{"compound": "beta-cristobalite silicon dioxide", "space_group": "I-42d", "system": "biaxially strained by -1.2% in the (100) plane", "method": "DD-r²SCANH", "calculated band gap [eV]": 10.6, "measured": "unstrained SiO2 (phase not stated): band gap = 9.0 eV (indirect)"}
{"compound": "AgC5N6H3", "space_group": "P21/c", "system": "-1.2% [001] uniaxial strain", "method": "r²SCAN+rVV10+SOC", "calculated band gap [eV]": 1.4}
{"compound": "tetragonal lanthanum orthovanadate", "space_group": "I41/amd", "system": "+2% [100] uniaxial strain", "method": "r2SCAN", "calculated band gap [eV]": 3.4, "measured": "LaVO4 (P21/c): optical gap = 3.4 eV (roughly, from a Tauc plot that assumes an indirect gap, at room temperature, by diffuse reflectance, on a polycrystal)"}
{"compound": "Fe4Ir", "space_group": "I4/m", "system": "+1.2% biaxial strain in the (100) plane", "method": "PBEsol+DMFT", "calculated band gap [eV]": 0.0}